Calculated properties

2H-ScCuO$_{2}$ (pressure: 3 GPa) was studied in GGA-PBE, where its V/N equals 12.8 Å³/atom. In the lab, ScCuO2 (P63/mmc) at ambient pressure shows a volume of 12.79 Å³/atom (250 K, diffraction).

Within rigid-ion Morse (force field), ZrSi2O6 (C222) (+4.5% shear strain between [001] and [100]) is found to have a strain energy of 0.980 meV atom⁻¹ and a shear stress of 0.487 GPa.